DFT results

1. RbLiSnCl6 (space group P312): DFT (PBEsol) volume per atom 30 Å3/atom
2. YCd2PO6 (space group R-3): SevenNet-0 (machine-learned potential) volume per atom 12 Å3/atom
3. Pb3Mg2S5 (space group R-3m, rhombohedral): PET-OMAD-S (machine-learned potential) ΔE_f -0.9 eV atom⁻¹
4. YIr2Ga2 (space group I4/mmm, tetragonal): DFT (PBEsol) lowest zone-center optical phonon frequency (negative if imaginary) 95.24 1/cm
5. TiNb3C4 (space group Pm-3m): DFT (PBEsol) volume per atom 11 Å3/atom
6. Sc3CoAl3Ge2 (space group P-62m), +1% biaxial strain in the (10-10) plane: hybrid DFT (HSE06) calculated energy band gap 0.0 eV
7. Ba2HFCl2 (space group P-4m2, tetragonal): vdW-DF2 volume per atom 25 Å3/atom
8. TlInPd2F6 (space group Fm-3m): SevenNet-0 (machine-learned potential) volume per atom 16 Å3/atom
9. MoNb3C2N2 (space group P3m1, trigonal): SevenNet-0 (machine-learned potential) G_Hill 117.6 GPa, polycrystalline Young's modulus (Hill) 307.6 GPa, C11 385.7 GPa, C12 168.0 GPa, C13 179.4 GPa, C33 636.4 GPa
10. zincblende BeS: r2SCAN+D3(BJ) crystal density 2.396 g/cm^3, average nearest-neighbor distance 2.099 angstrom, lattice parameter a 4.847 angstrom, shortest Be nearest-neighbor distance 2.099 angstrom; vs expt.: density 2.36 g/cm³ (cubic, 298 K), a = 4.85 Å (zincblende, 298 K)
11. Ag2ZnGeTe4 (space group I-42m, tetragonal): rev-vdW-DF2 volume per atom 32 Å3/atom
12. 2H-WS2 (space group P63/mmc), -1.5% uniaxial strain along [1-100]: GFN1-xTB (tight binding) (remark: doubtful: it relaxed to a cell whose proportions differ from the given one's by over 8%) volume per atom 17 Å3/atom; vs expt.: unstrained WS2 (P63/mmc): volume 17.68 Å³/atom (diffraction)